Calculated properties

Ba3 Cl1 In1 S4 (space group I4/mcm, No. 140), cell and ions relaxed in r2SCAN+rVV10 / CAM-B3LYP / calculated lowest direct bandgap 6.92 eV
Ag6Mo10O33 (space group P-1) / HSE06+D3 / calculated lowest direct bandgap 3.32 eV
In1 La4 S9 Sb1 (space group P4_12_12, No. 92) / RPBE / calculated lowest direct bandgap 2.38 eV [measured: optical gap = 2.07 eV]
P2 S6 Sn1 (space group R3, No. 146), cell and ions relaxed in r2SCAN+rVV10 / G0W0 from HSE06 / calculated lowest direct bandgap 2.94 eV
Ag2 O2 Pd1 (space group Immm, No. 71), r2SCAN-optimized structure / HISS / calculated lowest direct bandgap 3.02 eV
Ba1 F4 Mg1 (space group Cmc2_1, No. 36) / rev-vdW-DF2 / calculated lowest direct bandgap 7.03 eV [measured: optical gap = 9.5 eV (absorption onset from transmission and excitation spectra)]
rocksalt CrN, r2SCAN-optimized structure / HISS / calculated lowest direct bandgap 2.55 eV
ThOS (space group P4/nmm), on the r2SCAN structure / an optimally tuned hybrid with spin-orbit coupling / calculated lowest direct bandgap 2.29 eV [measured: optical gap = 2.22 eV (at an unstated temperature, by optical absorption, on a single crystal)]
marcasite-type OsSb2, r2SCAN-optimized structure / r2SCANh / calculated lowest direct bandgap 1.46 eV
hexagonal La2O3 (space group P-3m1) / optB88-vdW / calculated lowest direct bandgap 3.94 eV [measured: La2O3 (C-form, Ia-3): optical gap = 5.6 eV (film, onset of strong absorption, UV absorption edge)]
hexagonal La2O2S, r2SCAN-optimized structure / G0W0 from HSE06 / calculated lowest direct bandgap 5.29 eV
In1 O4 V1 (space group Cmcm, No. 63), r2SCAN-optimized structure / HISS / calculated lowest direct bandgap 5.48 eV
tetragonal CsAuCl3 perovskite (space group I4/mmm), on the r2SCAN+rVV10 structure / PBE0 / calculated lowest direct bandgap 1.59 eV
Sn2Ta2O7 (space group Fd-3m) / B3LYP / calculated lowest direct bandgap 2.96 eV
α-SrAl2O4, r2SCAN-optimized structure / r2SCANh / calculated lowest direct bandgap 5.85 eV [measured: optical gap = 6.5 eV (onset of fundamental absorption in VUV spectra)]
alpha-GeSe (space group Pnma, No. 62), cell and ions relaxed in r2SCAN+rVV10 / an optimally tuned hybrid with spin-orbit coupling / calculated lowest direct bandgap 1.37 eV [measured: smallest direct gap = 1.15 eV (single crystal, room-temperature absorption)]
Bi2 Mn1 Te4 (space group R-3m, No. 166) / r2SCAN+rVV10 / calculated lowest direct bandgap 1.04 eV [measured: band gap = 0.17 eV (single crystal, 30 K, infrared interband onset)]
Tl2Hg3Se4 (space group C2/c), on the r2SCAN+rVV10 structure / an optimally tuned hybrid with spin-orbit coupling / calculated lowest direct bandgap 1.94 eV [measured: optical gap = 1.57 eV (at an unstated temperature)]
Ga4 S7 Sn1 (space group Pc, No. 7) / AM05 / calculated lowest direct bandgap 2.45 eV [measured: band gap = 3.1 eV (monoclinic)]
orthorhombic ZnGeN2 (space group Pna2_1, No. 33), r2SCAN-optimized structure / CAM-B3LYP / calculated lowest direct bandgap 6.30 eV [measured: band gap = 3.3 eV (orthorhombic)]
Br2 Co1 (space group P-3m1, No. 164) / r2SCAN+D3 (remark: D3 may have made this false) / calculated lowest direct bandgap 1.56 eV [measured: Br2 Co1 (P-3m1): band gap = 3.0 eV (film, 1 layer, scanning tunnelling spectroscopy)]
orthorhombic PbCl2 / RPBE / calculated lowest direct bandgap 3.63 eV [measured: band gap = 4.86 eV (orthorhombic, 5 K, from n=1 and n=2 excitons, assumed hydrogenic, exciton series)]
rocksalt KBr (space group Fm-3m, No. 225), cell and ions relaxed in r2SCAN+rVV10 / mBJ / calculated lowest direct bandgap 7.29 eV [measured: band gap = 7.4 eV]
Bi2 O2 Se1 (space group I4/mmm, No. 139), r2SCAN-optimized structure / PBE0 / calculated lowest direct bandgap 2.76 eV
P2 Se5 (space group P2_1/c, No. 14), cell and ions relaxed in r2SCAN+rVV10 / PBE0 / calculated lowest direct bandgap 2.68 eV
Br9 Cs3 Sb2 (space group P-3m1, No. 164) / HSEsol / calculated lowest direct bandgap 2.36 eV [measured: optical gap = 2.66 eV (powder, exciton absorption peak)]
gamma-CsPbI3, cell and ions relaxed in r2SCAN+rVV10 / r2SCANh / calculated lowest direct bandgap 2.50 eV
In2 Li2 Se6 Si1 (space group Cc, No. 9), cell and ions relaxed in r2SCAN+rVV10 / G0W0 from HSE06 / calculated lowest direct bandgap 3.19 eV [measured: optical gap = 2.54 eV (at an unstated temperature)]
La1 O4 V1 (space group P2_1/c, No. 14) / B3LYP / calculated lowest direct bandgap 5.53 eV
B1 SrO, r2SCAN-optimized structure / B3LYP / calculated lowest direct bandgap 5.31 eV [measured: smallest direct gap = 5.79 eV (NaCl structure, 2 K, at X)]
triclinic RuP4 / optB86b-vdW / calculated lowest direct bandgap 1.25 eV [measured: band gap = 0.64 eV (h, triclinic, powder, 400 to 550 K, thermal gap, twice the resistivity activation energy, resistivity vs temperature)]
2-MnP4, r2SCAN-optimized structure / HLE17 / calculated lowest direct bandgap 0.76 eV [measured: MnP4 (monoclinic 8-layer (8L), C2/c): band gap = 0.28 eV (single crystal, thermal gap, twice the resistivity activation energy, resistivity vs temperature)]